First-principles data

Crystal & Space group & Case & Functional & Remark & net spin moment [μB/atom] & experiment \\
\hline
tetragonal Hf2ZrCo3 & P4/mmm, No. 123 & - & hybrid DFT (HSE06) & doubtful & 0.48 & - \\
tetragonal Hf2Fe2RhPdAl2 & P-4m2, No. 115 & - & DFT-PBEsol & - & 0.04 & - \\
monoclinic PdCo2Pt5Ni2 & P2/m, No. 10 & +1% uniaxial strain along [100] & DFT (r2SCAN) & - & 0.80 & - \\
hexagonal NpAlGa & P6/mmm, No. 191 & +3.6% biaxial strain in the (0001) plane, other dimensions held & DFT-PBEsol & - & 1.26 & - \\
tetragonal MnCu2Ga & P4/mmm, No. 123 & - & r²SCAN-L & not the ground state; doubtful: it relaxed to a cell whose proportions differ from the given one's by over 8% & 0.75 & - \\
monoclinic NiPt & P2/m, No. 10 & - & DFT (r2SCAN) & - & 0.57 & Ni0.5Pt0.5 (alloy, Fm-3m): saturation moment per atom = 0.22 μB (average moment per atom) \\
orthorhombic FePd3B4 & Pmm2, No. 25 & spins up-up-down & AM05 & - & 0.05 & - \\
orthorhombic Fe5Co6Ga & Cmmm, No. 65 & - & HSEsol & - & 2.08 & - \\
monoclinic FeNi2Se4 & C2/m, No. 12 & spins parallel & OFR2 & - & 0.10 & - \\
trigonal Cu2FeAlO4 & P312, No. 149 & - & DFT-PBEsol & doubtful: the cell isn't fully relaxed & 0.17 & - \\
tetragonal LiMn2Rh3 & P4/mmm, No. 123 & - & DFT-PBEsol & - & 1.13 & - \\
hexagonal manganese monotelluride & P6_3/mmc, No. 194 & -1% biaxial strain in the (0001) plane & DFT (r2SCAN) & - & 0.00 & - \\
orthorhombic V3Fe4Ga & Pmmm, No. 47 & - & rVV10 & - & 0.17 & - \\
tetragonal Mn2Cu3Al & P4mm, No. 99 & - & mBEEF & - & 1.22 & - \\
monoclinic copper(I) ferrite & C2/m, No. 12 & - & vdW-DF-cx & - & 0.00 & CuFeO2 (delafossite, rhombohedral, R-3m): saturation moment per atom = 1.25 μB (powder, in a saturating field, 8 K, pulsed-field magnetization) \\
monoclinic RhSeSO8 & Cm, No. 8 & at 8 GPa & r²SCAN+D3(BJ) & - & 0.09 & - \\